rhombohedral ordered AlP0.5As0.5 (R-3m), neutral Al-on-P antisite defect, pure-element reservoirs, 52-atom supercell by PBE+D3(BJ) (remark: doubtful: it includes the strain energy of another functional's geometry) => defect formation energy 1.91 eV
rhombohedral Sb2Se2Te (R3m), ε_biaxial = -1%, strain plane (0001) by PBE+D3(BJ) => unit-cell parameter a 4.067 Å, c-axis length 28.89 Å [experimental value: unstrained Sb2Se2Te (R3m): a = 4.112, c = 29.495 Å (diffraction)]
Zr2BC (R-3m) by WC (remark: doubtful: it includes the strain energy of another functional's geometry) => ΔEf -0.69 eV atom⁻¹
trigonal ordered W0.5Mo0.5Al5 (P312), substitutional Zn impurity at the Al site (site 2 of 5), site fraction 1/30 by r²SCAN => substitution energy E_sub 0.65 eV
tetragonal Mn2CoNi(1 1 0) surface (P4/mmm), 6.1 Å thick layer by GGA-PBEsol => electronic density of states near the Fermi level (within about 0.2 eV) 1.137 states/eV per atom, spin polarisation in the vicinity of the Fermi level 20.95 %, largest local magnetic moment (spin contribution) 3.292 μB
orthorhombic TlInPb2I6 (Amm2) by r²SCAN => cell volume per atom 42.0 Å³ per atom
orthorhombic CoNi2Al3(0 1 0) surface (Cmmm), 12.3 Å thick layer by GGA-PBE => workfunction 4.84 eV
CsRbPdCl6 (F-43m) by MACE-MPA-0 (machine-learned potential) => B0 9 GPa